Computed values

compound, symmetry, system, theory, remark, result, observed
cubic Ru₇Zr₄Si₆, #229, -, optB88-vdW, -, DOS within ~0.4 eV of EF 0.665 states/eV per atom, -
NbW3S6Se2, P3m1, "neutral Nb vacancy, 48-atom cell", optB88-vdW, -, DOS within ~0.4 eV of EF 0.144 states/eV per atom, -
tetragonal Np₂Se₅, #137, -, r²SCAN, -, DOS within ~0.4 eV of EF 0.573 states/eV per atom; near-EF spin polarization 77.86 %; maximum spin magnetic moment on a single atom 3.383 μ_B, -
tetragonal GaNiCo₂, #123, -, GGA-PBEsol, -, DOS within ~0.4 eV of EF 1.235 states/eV per atom; near-EF spin polarization -66.37 %; maximum spin magnetic moment on a single atom 1.365 μ_B; MAE (positive for easy axis) 0.006 meV atom⁻¹; Ku 0.088 MJ/m³; orbital magnetic moment of the most magnetic element 0.078 μ_B, -
tetragonal NiPt₂Fe, #123, -, HSEsol, -, DOS within ~0.4 eV of EF 0.317 states/eV per atom; near-EF spin polarization -43.70 %; maximum spin magnetic moment on a single atom 3.728 μ_B, -
orthorhombic NiTi₄C₂, #63, "Al-for-Ni substitution (Al_Ni), 1 in 6", r2SCAN+rVV10, -, DOS within ~0.4 eV of EF 0.554 states/eV per atom, -
orthorhombic WNbS₃Te, #25, "Fe-for-W substitution (Fe_W) (6-fold site), 25% Fe", rVV10, -, DOS within ~0.4 eV of EF 0.447 states/eV per atom, -
rhombohedral IrV₃Ti₂, #166, -, r2SCAN+SOC, -, DOS within ~0.4 eV of EF 0.662 states/eV per atom, -
trigonal Nb₃TiC₂P₂, #156, -, r2SCAN+SOC, -, DOS within ~0.4 eV of EF 0.276 states/eV per atom, -
tetragonal Ir₄Mg₈Sr, #139, -, SCAN+rVV10, -, DOS within ~0.4 eV of EF 0.655 states/eV per atom, -
rocksalt hafnium(IV) carbide, #225, "F-for-C substitution (F_C), 3.7% F", GGA-PBEsol, -, DOS within ~0.4 eV of EF 0.174 states/eV per atom, -
TaW4S9Te, R3m, "neutral S vacancy (site 6 of 9), 45-atom cell", GFN1-xTB (tight binding), -, DOS within ~0.4 eV of EF 0.262 states/eV per atom, -
tetragonal SnIn₃, #123, "neutral B interstitial defect (Bᵢ), 32-atom cell", LDA, -, DOS within ~0.4 eV of EF 0.448 states/eV per atom, -
tetragonal indium monobismuthide, #129, "P-for-Bi substitution (P_Bi), 1 in 16", LDA, -, DOS within ~0.4 eV of EF 0.355 states/eV per atom, -
rhombohedral Cr2Se3, R-3, -, LDA, -, DOS within ~0.4 eV of EF 0.429 states/eV per atom; near-EF spin polarization 80.89 %; maximum spin magnetic moment on a single atom 2.892 μ_B, "ordered moment = 2.6 μB (for Cr, 6.5 K, quoted from the magnetic structure study of Adachi et al.)"
tetragonal SnNi₂Ti₂, #136, -, HISS, -, DOS within ~0.4 eV of EF 0.312 states/eV per atom, -
trigonal W₃NbSe₇Te, #156, -, sX-LDA, -, DOS within ~0.4 eV of EF 0.234 states/eV per atom, -
trigonal Al₆PdGe₂, #157, "neutral antisite Pd on the Al sublattice (Pd_Al) (11-fold site), 27-atom cell", r²SCAN, -, DOS within ~0.4 eV of EF 0.249 states/eV per atom, -
trigonal AlRuZr, #157, "neutral Zr vacancy (V_Zr), 27-atom cell", BEEF-vdW, -, DOS within ~0.4 eV of EF 0.665 states/eV per atom, -
monoclinic Al₆CuPd₅, #10, "neutral H interstitial defect (Hᵢ), 24-atom cell", GGA-PBEsol, -, DOS within ~0.4 eV of EF 0.253 states/eV per atom, -
orthorhombic BiNb₂Zr₂Sb, #63, -, LDA, -, DOS within ~0.4 eV of EF 0.580 states/eV per atom, -
monoclinic NiCoTiZrGe₂, #6, -, LDA, -, DOS within ~0.4 eV of EF 0.738 states/eV per atom, -
orthorhombic Ir₅CrMo₂, #38, "neutral Cr vacancy (V_Cr), 32-atom cell", r²SCAN, -, DOS within ~0.4 eV of EF 0.687 states/eV per atom, -
rhombohedral AuNb₂C, #166, -, r²SCAN, -, DOS within ~0.4 eV of EF 0.492 states/eV per atom, -
Nb4V3C2N5, Imm2, -, GGA-PBEsol, -, DOS within ~0.4 eV of EF 0.592 states/eV per atom; near-EF spin polarization 8.11 %; maximum spin magnetic moment on a single atom 0.702 μ_B, -
tetragonal Mg₂Ca₆Sr, #123, -, optPBE-vdW, -, DOS within ~0.4 eV of EF 1.152 states/eV per atom, -
AlB2-type scandium diboride, -, "Pb-for-Sc substitution (Pb_Sc), 1 in 8", LDA (VWN), -, DOS within ~0.4 eV of EF 0.318 states/eV per atom, -
triclinic Ga₂RuLa₄, #1, "neutral antisite Ru on the La sublattice (Ru_La) (site 4 of 8), 28-atom cell", optB88-vdW, doubtful: a reported test of magnetic order or of stability may not show what is said of it, DOS within ~0.4 eV of EF 0.855 states/eV per atom, -
Sc4GeCBi, P21/m, -, r2SCAN+D3(BJ), -, DOS within ~0.4 eV of EF 0.584 states/eV per atom, -
TaMo3Si2Ge6, Pm, "W substituting for Mo (next to 5 Ge and 4 Si), 1 in 6", HSE, -, DOS within ~0.4 eV of EF 0.162 states/eV per atom, -
orthorhombic Ga₃AgAu₄Sr₂, #21, "Sn-for-Ga substitution (Sn_Ga) (4-fold site), 1 in 9", HISS, -, DOS within ~0.4 eV of EF 0.349 states/eV per atom, -
Ba5V5O14, P-3m1, "Ta substituting for V (site 2 of 3), 1 in 5", r2SCAN+rVV10, -, DOS within ~0.4 eV of EF 0.234 states/eV per atom; near-EF spin polarization 92.42 %; total magnetization of the cell 7 μ_B; maximum spin magnetic moment on a single atom 1.771 μ_B, -